PBE predicts that CsK₃Cd₂Hg₂Sb₄ (P2/m) (2/2 superlattice) has a formation energy of -0.38 eV/atom. LDA predicts that RbAgY₂F₈ (P2₁/m) (2/2 superlattice) has a formation energy of -3.71 eV/atom. PBEsol gives TaMoAs₂ (P2₁/m) (remark: doubtful: it includes the strain energy of another functional's geometry) a formation energy of -0.38 eV/atom. PBE gives MoNi₃ (Pmmn) a formation energy of -0.10 eV/atom. r²SCAN gives Zr₂CN (C2/m) a formation energy of -1.56 eV/atom. LDA gives ScInB₂O₆ (R32) (2/2 superlattice) (remark: doubtful: it includes the strain energy of another functional's geometry) a formation energy of -2.82 eV/atom. PBEsol predicts that Mg₂LiAu (R-3m) (4/4 superlattice) has a formation energy of -0.37 eV/atom. LDA gives ScAlIn₂N₄ (P2/m) (1/1 superlattice) (remark: doubtful: it includes the strain energy of another functional's geometry) a formation energy of -0.88 eV/atom. MACE-MPA-0 (machine-learned potential) gives AlInGaP₃ (Pc) (2/2 superlattice) a formation energy of -0.41 eV/atom. AM05 gives CuPt-ordered InAs₀.₅Sb₀.₅ (R3m) a formation energy of -0.15 eV/atom. PET-MAD-S 1.6 (machine-learned potential) gives InGa₂N₃ (Imm2) a formation energy of -0.46 eV/atom. rSCAN predicts that TiRuRhCo (Pmmm) (remark: doubtful: it includes the strain energy of another functional's geometry) has a formation energy of -0.31 eV/atom. revPBE+D3(BJ) gives β-SrSi₂ (I4₁/amd) (remark: doubtful: it includes the strain energy of another functional's geometry) a formation energy of -0.42 eV/atom. In the lab, it shows a formation enthalpy of -120.9 kJ/mol (298 K, Knudsen effusion mass spectrometry and weight loss). PBEsol gives GaBiSb2Se6 (P1) (1 + 1 superlattice) (remark: doubtful: it includes the strain energy of another functional's geometry) a formation energy of -0.25 eV/atom. optB88-vdW predicts that PdNiSi₂ (Pmmn) has a formation energy of -0.32 eV/atom. WC predicts that Mg3SSe2 (I-4m2) (remark: doubtful: it includes the strain energy of another functional's geometry) has a formation energy of -1.30 eV/atom. PBEsol predicts that Ni₄PtGeSi₂ (Pmm2) (1/1 superlattice) (remark: doubtful: it includes the strain energy of another functional's geometry) has a formation energy of -0.34 eV/atom. PBEsol predicts that HfVAl₂Sb₂ (F222) has a formation energy of -0.18 eV/atom. PET-OMat-S (machine-learned potential) predicts that In₂GaAsPSb (Pc) (2/2 superlattice) has a formation energy of -0.15 eV/atom. optB88-vdW gives Pd₂CoNiSi₄ (P2₁/m) (2/2 superlattice) a formation energy of -0.33 eV/atom. r2SCAN+rVV10 predicts that LiMgBi (P4/nmm) (remark: doubtful: it includes the strain energy of another functional's geometry) has a formation energy of -0.45 eV/atom. LAK gives NiV₂ (Fm-3m) (remark: doubtful: it includes the strain energy of another functional's geometry) a formation energy of 0.59 eV/atom. SevenNet-0 (machine-learned potential) gives Cu₂CoSn (Cmcm) a formation energy of 0.05 eV/atom. PBE gives Y₂TaNbO₈ (P-4m2) (1/1 superlattice) a formation energy of -3.17 eV/atom.